First-principles data

| formula | symmetry | case | method | remark | result | lab value |
|---|---|---|---|---|---|---|
| Ni2Si | Fm-3m | (110) surface, 16.9 Å film | PBE | - | E_surf 1.54 J/m2 | - |
| ordered InP₀.₅As₀.₂₅Sb₀.₂₅ | Pmm2, no. 25 | - | PBEsol | - | lattice parameter a 4.300 Å; lattice parameter b 8.624 Å; c 6.089 Å | - |
| zinc-blende ZnSe (110) | F4̄3m, no. 216 | slab thickness = 10.1 Å | PBEsol | - | calculated smallest valence-to-conduction band gap at the same k-point 1.782 eV | bulk ZnSe (F-43m): band gap = 2.7 eV (bulk) |
| ordered CdS₀.₅Se₀.₅ (112̄0) | P3m1, no. 156 | slab thickness = 8.4 Å | HSE06 | - | calculated energy gap 2.73 eV | - |
| rock-salt SnTe | Fm-3m | neutral Sn vacancy, 32-atom cell, Te-rich | SevenNet-0 (machine-learned potential) | - | formation energy -0.15 eV | - |
| fcc La (001) | - | slab thickness = 7.7 Å | r2SCAN+D3(BJ) | doubtful: it includes the strain energy of another functional's geometry | E_surf 0.84 J/m2 | - |
| Sb₂STe₂ | C2/m, no. 12 | - | r2SCAN+D3(BJ) | - | lattice parameter a 15.29 Å; lattice parameter b 4.124 Å; c 9.746 Å; interaxial angle β in the conventional cell 96.25 ° | - |
| VMoSTe3 | P3m1 | - | rVV10 | - | lattice parameter a 3.515 Å; c 13.60 Å | - |
| NbZrHfN₃ (110) | I4mm, no. 107 | slab thickness = 6.7 Å | PW91 | doubtful: it includes the strain energy of another functional's geometry | E_surf 1.44 J/m2 | - |
| CuBa (101̄0) | P6₃/mmc, no. 194 | slab thickness = 3.9 Å | LDA | - | electronic density of states near the Fermi level (within about 0.2 eV) 0.722 states/eV per atom | - |
| Sc₂GeSiO₇ | Cm, no. 8 | - | PBE | doubtful: it includes the strain energy of another functional's geometry | formation energy from the elements -2.87 eV/atom | - |
| CuTa (112̄0) | R3̄m, no. 166 | slab thickness = 6.9 Å | PBEsol | doubtful | electronic density of states near the Fermi level (within about 0.2 eV) 0.816 states/eV per atom | - |
| VCrP2Se8 | C2 | sheet, 2 layers | HSE06 | - | net magnetic moment μ 0.42 μB/atom | - |
| ordered ZnS₀.₅Se₀.₂₅Te₀.₂₅ | Pm, no. 6 | neutral point defect Zn_Te, 32-atom simulation cell | LDA | - | calculated largest gap near EF 0.758 eV; calculated electronic gap between occupied and empty levels 0.758 eV | - |
| MgNiH2 | P4/mmm | neutral H vacancy, under +1% of biaxial strain in the (001) plane (on the ordered crystal's own axes), 32-atom cell, from the pure elements | PBEsol | - | formation energy 0.28 eV | - |
| LaZn2InAs | P4/nmm | - | MACE-MPA-0 (machine-learned potential) | - | atomic volume 22.5 Å³ per atom | - |
| Fe₇Nb₃Ta₃ | R3m, no. 160 | - | PBE | - | electronic density of states near the Fermi level (within about 0.4 eV) 1.057 states/eV per atom; DOS spin polarization near EF -6.36 %; maximum local spin moment 1.433 Bohr magnetons | - |
| Cr₂WSi₆ (001) | C222, no. 21 | slab thickness = 12.8 Å | PBE | doubtful | E_vac − EF 4.28 eV | - |
| Si3C | R3m | (11-20) surface, 13.2 Å film | PBE | - | electronic density of states near the Fermi level (within about 0.2 eV) 0.243 states/eV per atom | - |
| Fe₂SbAsS₂ | P2₁, no. 4 | - | PBEsol | - | atomic volume 15.0 Å³ per atom | - |
| SiC | P6₃mc, no. 186 | point defect B_C (site 1 of 2), doped with 25% boron and biaxially strained by +4.5% in the (0001) plane | GFN1-xTB (tight binding) | - | calculated largest gap near EF 0.672 eV; calculated electronic gap between occupied and empty levels 0.000 eV | undoped SiC (4H, P63mc): band gap = 3.27 eV (298 K) |
| Zn₃CdMg₂O₆ | Cm, no. 8 | - | PBEsol | - | theoretical density 5.045 g cm⁻³; avg. NN distance rNN 1.979 Å; lattice parameter a 5.678 Å; lattice parameter b 9.861 Å; c 5.651 Å; interaxial angle β in the conventional cell 109.5 ° | - |
| ordered Sn₀.₁₂₅Si₀.₈₇₅ | P4̄3m, no. 215 | neutral point defect Sn_Si (next to 4 Si), 32-atom supercell, Sn-rich conditions | PBEsol | - | formation energy 0.42 eV | - |
| Al₄Sr | I4/mmm, no. 139 | point defect Na_Sr, substitution level 1/5 | RPBE | - | electronic density of states near the Fermi level (within about 0.4 eV) 0.278 states/eV per atom | - |
| ordered Hf₀.₅Zr₀.₅O₂ | P4̄m2, no. 115 | neutral point defect v_Hf, 24-atom simulation cell | PBE | - | net spin magnetic moment per cell 4 Bohr magnetons; maximum local spin moment 0.732 Bohr magnetons | - |
| RbMgBO3 | P63/mmc | Si substituting for B, 1 in 6 | PBEsol+D3 | - | net spin magnetic moment per cell 1 Bohr magnetons; maximum local spin moment 0.501 Bohr magnetons | - |
| chalcopyrite-type ZnSiP₂ | - | neutral point defect v_Zn, 32-atom simulation cell | HSE06 | doubtful: the moment doesn't fit the electron count, so bands are partly filled on this k-mesh | calculated largest gap near EF 1.244 eV; calculated electronic gap between occupied and empty levels 0.000 eV; net spin magnetic moment per cell 1.75 Bohr magnetons; maximum local spin moment 0.186 Bohr magnetons | ZnSiP2 (chalcopyrite, I-42d): band gap = 2.1 eV (earlier experiments on single crystals) |
| FeCoPdNi | Pm | - | PBEsol | - | electronic density of states near the Fermi level (within about 0.4 eV) 0.997 states/eV per atom; DOS spin polarization near EF -54.70 %; maximum local spin moment 2.742 Bohr magnetons | - |
| 4H-ZnS (112̄0) | P6₃mc, no. 186 | slab thickness = 7.7 Å | PBE | - | electron affinity 3.63 eV | ZnS (cubic, F-43m): electron affinity = 3.9 eV (298 K) |
| GaAl4As5 | Imm2 | (010) surface, 10.1 Å film | PBEsol | - | ionization potential (IP) 5.24 eV | - |
| BN | F-43m | (110) surface, 11.5 Å film | PBE | - | ionization potential (IP) 6.66 eV | - |
| NiPd (112̄0) | P6̄m2, no. 187 | slab thickness = 8.0 Å | PBEsol | - | E_surf 1.94 J/m2 | - |